Calculated properties

Q: What does r2SCAN+D3(BJ) give for Sb2Se2Te (space group R3m)?
A: The calculated band gap is 0.53 eV.

Q: What does HSE06@PBE give for AlBN2(11-20) surface (space group No. 156) (film thickness 7.1 Å)?
A: The calculated band gap is 3.63 eV.

In experiments on MgZnO2 (alloy, P63mc), the band gap is 4.5 eV (film).
Task: estimate the HSE06@PBE result for MgZnO2 (space group P-6m2).
Answer: calculated band gap 2.89 eV

Q: What does DFT-r2SCAN give for Cr5Te5S3 (space group No. 8)?
A: The calculated band gap is 0.00 eV.

Experimentally, InP0.6As0.4 (alloy, F-43m) has a band gap of 0.93 eV (film, 4 K, photoluminescence).
Task: estimate the DFT-PBEsol result for ordered InP0.6As0.4(100) surface (space group No. 119) (film thickness 8.4 Å).
Answer: calculated band gap 1.05 eV

Q: What does DFT-PBE give for MnNi2Ge2(001) surface (space group No. 63) (film thickness 14.4 Å) (remark: doubtful)?
A: The calculated band gap is 0.00 eV.

Q: What does DFT-r2SCAN give for InAlPSb (space group No. 160)?
A: The calculated band gap is 0.51 eV.

Q: What does WC give for Sr2Al3InS8 (space group No. 6)?
A: The calculated band gap is 2.93 eV.

Q: What does HSE06@PBE give for a sheet of HfPtS4 (space group P2/m) (2 layers)?
A: The calculated band gap is 1.64 eV.

Experimentally, bulk InSe (R3m) has a band gap of 1.35 eV (at an unstated temperature, from exciton peaks in transmission).
Q: What does HSE06@PBE give for the (001) surface of InSe (space group Pnnm) (4.1 Å film) (remark: doubtful)?
A: The calculated band gap is 1.80 eV.

As measured, bulk AlAs (cubic, F-43m) has a band gap of 2.16 eV (indirect).
Q: What does MS2 give for zinc-blende aluminum arsenide(110) surface (film thickness 14.1 Å)?
A: The calculated band gap is 1.12 eV.

Experimentally, ZrSSe (P-3m1) has a band gap of 1.46 eV (single crystal, n-type, approximate).
Q: What does RPBE give for a 2D slab of ZrSSe (space group No. 186) (1-layer)?
A: The calculated band gap is 0.92 eV.